Simulation summary

When GeSi7 (space group Cm, No. 8) ((010) plane strained biaxially by +1.6%, remaining dimensions unchanged) is calculated with PBEsol (remark: doubtful), the electron effective mass is 0.27 m0.

We ran r2SCAN on CoBaO2 (space group Cmme, No. 67) (+0.75% isotropic strain within the (010) plane) and found that its net spin moment is 0.00 μ_B/atom.

When W4Mn5 (space group P-3m1, No. 164) is calculated with PET-OMat-S (machine-learned potential) (remark: without LO-TO splitting), the highest optical phonon frequency at Γ is 237 cm⁻¹.

We ran PBEsol on Sc6AsN5 (space group P31m, No. 157) (+1% isotropic strain within the (0001) plane) and found that its mean atomic volume is 15.4 A^3/atom.

We ran HSE06 on Rb3ClBr2 (space group P-3m1) and found that its elastic constant C33 is 19.54 GPa, its elastic constant C44 is 10.14 GPa, its Poisson's ratio (Hill) is 0.274, its longitudinal sound velocity vl (polycrystalline) is 2.714 km/s, its polycrystalline transverse sound velocity is 1.514 km/s and its elastic Debye temperature θD is 146.1 K.

We ran AM05 on InAuNi2 (space group P4/mmm, No. 123) and found that its E_f is -0.15 eV per atom.

We ran PET-OMat-S (machine-learned potential) on CsRbCa2Bi2 (space group P4mm) and found that its E_f is -0.70 eV per atom.

When HfSi3S8 (space group C2/m) is calculated with SevenNet-l3i5 (machine-learned potential), the bulk modulus is 62 GPa.

When NbIr2 (space group Fd-3m) is calculated with r2SCAN, the Poisson's ratio (Hill) is 0.309, the longitudinal sound velocity vl (polycrystalline) is 5.384 km/s, the polycrystalline transverse sound velocity is 2.830 km/s and the elastic Debye temperature θD is 374.4 K.

When Ni7Fe2Mn5 (space group P4/mmm, No. 123) is calculated with PBEsol (remark: without LO-TO splitting), the highest optical phonon frequency at Γ is 287 cm⁻¹.

When InPt3Sc4 (space group R-3m, No. 166) is calculated with OFR2, the E_f is -1.05 eV per atom.

When Ir3Si2 (space group P-3m1, No. 164) (+1% isotropic strain within the (0001) plane) is calculated with HSE12s, the DOS near EF (about ±0.2 eV) is 0.172 states/eV per atom.

We ran PBEsol on In2Sr4P (space group I41/amd, No. 141) and found that its DOS near EF (about ±0.4 eV) is 0.614 states/eV per atom.

We ran r2SCAN+rVV10 on Ca2MnI6 (space group P-31m) (at 1 GPa) and found that its mean atomic volume is 36.3 A^3/atom.

We ran OFR2 on CuMgRbTe2 (space group I-4m2, No. 119) (ε_[110] = +3%, uniaxial) and found that its total energy per atom referenced to zero strain is 1.975 meV per atom and its σ (uniaxial, tension positive) is 0.715 GPa.

Experimentally, RhSn (P213) has a volume of 16.92 Å³/atom (diffraction). When RhSn (space group P213) is calculated with r2SCAN, the mean atomic volume is 17.2 A^3/atom.

When GaCoRuV (space group F-43m, No. 216) is calculated with LDA, the DOS near EF (about ±0.2 eV) is 1.188 states/eV per atom, the average band velocity magnitude at EF is 1.656 10⁵ m/s, the spin polarization ratio near the Fermi energy is 44.81 % and the largest on-site spin moment is 0.414 Bohr magnetons.

We ran PBEsol on PtCo3 (space group I4/mmm, No. 139) and found that its net spin moment is 1.38 μ_B/atom.

We ran r2SCAN on MgLa2HfO6 (space group R-3) and found that its E_f is -3.71 eV per atom.

We ran PET-OMAD-S (machine-learned potential) on Sn2TiO4 (space group P42/mbc) (+1.5% uniaxial strain along [110]) and found that its total energy per atom referenced to zero strain is 1.095 meV per atom and its σ (uniaxial, tension positive) is 1.522 GPa.

When AlInPSb (space group P2221, No. 17) is calculated with HSE06, the calculated band gap is 0.93 eV.

We ran r2SCAN+rVV10 on GeSbTe3 (space group P21/m, No. 11) (shear strain of +2.25% between the [010] and [100] directions) (remark: doubtful) and found that its DOS near EF (about ±0.2 eV) is 0.526 states/eV per atom.

When Sn4AgAuPdCo (space group Cm, No. 8) is calculated with r2SCAN, the mean atomic volume is 20.4 A^3/atom.

When C2N2Te (space group Cmce, No. 64) (at 1.5 gigapascals) is calculated with HSE06+D3, the electron effective mass is 0.79 m0.

We ran SevenNet-0+D3(BJ) (machine-learned potential) on Sr2SeI2 (space group R-3m) and found that its mean atomic volume is 37.9 A^3/atom.

When Sn3Zn6In2Sr4Ge5 (space group Fmm2, No. 42) (-0.75% isotropic strain within the (001) plane) is calculated with PBEsol (remark: doubtful), the DOS near EF (about ±0.4 eV) is 0.214 states/eV per atom.

When Cr2CN (space group Pmma) is calculated with PBEsol, the DOS near EF (about ±0.4 eV) is 0.512 states/eV per atom and the configurational energy (P-6m2 ordering taken as zero) is 9.057 meV per atom.

When Hg4SSe2Te (space group R3m) (-0.75% biaxial strain in the (10-10) plane) is calculated with Stillinger-Weber (force field), the total energy per atom referenced to zero strain is 0.744 meV per atom and the mean in-plane normal stress in the tension-positive convention is -0.553 GPa.

In the lab, InSb (F-43m) shows a volume of 33.85 Å³/atom (diffraction). When indium antimonide (InSb) (space group R-3m, No. 166) is calculated with HSE06, the mean atomic volume is 27.9 A^3/atom.

We ran SevenNet-0 (machine-learned potential) on Pt3Mo (space group Pm-3m, No. 221) (+0.75% isotropic strain within the (001) plane) and found that its mean atomic volume is 15.8 A^3/atom.

We ran r2SCAN on TaTiO4 (space group P2/c, No. 13) and found that its ρ is 7.213 g cm⁻³ and its mean nearest-neighbor separation is 1.954 Å.

We ran PBEsol on PdSr2I (space group P21/m, No. 11) and found that its E_f is -1.03 eV per atom.